Calculated properties

Q: What does GGA-PBEsol give for tetragonal ordered Cs$_{0.5}$Rb$_{1.5}$PdH$_4$ (P$\bar{4}$, tetragonal) (at 2 GPa) (remark: doubtful)?
A: The direction-averaged hole mass m$_h$ (harmonic mean) is 7.708 m_0.

Q: What does r2SCAN meta-GGA give for orthorhombic ordered Ba$_{0.75}$Sr$_{0.25}$NiO$_2$ (Imm2, orthorhombic) (remark: doubtful)?
A: The average electron effective mass is 5.35 m_0.

Task: estimate the AM05 result for chalcopyrite CdSiAs$_2$.
Answer: atomic volume 24 Å3/atom

Q: What does GGA-PBEsol give for orthorhombic CoAg$_2$CuSn$_2$ (Immm, orthorhombic) (remark: not the ground state)?
A: The calculated density is 9.222 g/cm³, the average nearest-neighbor distance ⟨d$_{NN}$⟩ is 2.637 Å, the cell length a is 3.871 Å, the cell parameter along the b axis is 4.197 Å, the c lattice constant is 12.76 Å and the average distance from the Co site to its 12 nearest neighbors is 2.750 Å.

Q: What does SCAN give for cubic CaPb$_3$ (Pm$\bar{3}$m, cubic)?
A: The atomic volume is 29 Å3/atom.
In the lab, it shows a volume of 29.25 Å³/atom (diffraction).

Task: estimate the TASK result for monoclinic Ca$_4$GeTe$_2$S$_3$ (C2, monoclinic) (-2.4% uniaxial strain along [100], other dimensions held).
Answer: computed energy band gap 2.7 eV

Q: What does LDA+U give for orthorhombic YCrO$_3$ (Pnma, orthorhombic) (+1.6% uniaxial strain along [100]) (remark: not the ground state)?
A: The largest single-site spin moment (m$_{max}$) is 2.795 μB.
Experimentally, unstrained YCrO3 (Pnma) has an ordered moment of 2.96 μB (for Cr, 4.2 K).

Q: What does GAM give for Zn8SSe2Te5 (Pmm2)?
A: The direction-averaged hole mass m$_h$ (harmonic mean) is 0.283 m_0.

Q: What does HSE06 hybrid DFT give for monoclinic HgTl$_2$PbBr$_4$ (C2/m, monoclinic) (remark: doubtful: it includes the strain energy of another functional's geometry)?
A: The E$_{form}$ is -0.9 eV atom⁻¹.

Task: estimate the GGA-PBEsol result for monoclinic NaBiHf$_2$O$_6$ (C2/m, monoclinic) (remark: doubtful).
Answer: direction-averaged hole mass m$_h$ (harmonic mean) 2.255 m_0

Q: What does DFT-LDA give for cubic CsGaCl$_3$ (Pm$\bar{3}$m, cubic) (started as Pm-3m)?
A: The atomic volume is 25 Å3/atom.

Task: estimate the MACE-MPA-0 (machine-learned potential) result for orthorhombic Rb$_2$Ag$_2$HfO$_4$ (C222, orthorhombic).
Answer: lowest zone-centre optic mode frequency (negative when imaginary) -40.38 cm⁻¹

Q: What does GGA-PBEsol give for trigonal Co$_2$Pt (P$\bar{3}$m1, trigonal)?
A: The E$_{form}$ is 0.0 eV atom⁻¹.

Q: What does HSE06 hybrid DFT give for trigonal Rb$_3$Cs$_3$Cd$_6$AsP$_5$ (P31m, trigonal) (-1.5% uniaxial strain along [1-100])?
A: The computed direct band gap is 0.810 eV, the E$_{strained}$ − E$_{unstrained}$ is 1.994 meV atom⁻¹ and the uniaxial tensile stress (negative in compression) is -1.109 GPa.

Q: What does r2SCAN meta-GGA give for hexagonal Ni$_6$ZnIn (P$\bar{6}$m2, hexagonal) (spins alternating (0001) planes)?
A: The atomic volume is 12 Å3/atom.

Q: What does SevenNet-l3i5 (machine-learned potential) give for tetragonal Ni$_4$Ag (I4/m, tetragonal)?
A: The lowest zone-centre optic mode frequency (negative when imaginary) is 147.2 cm⁻¹.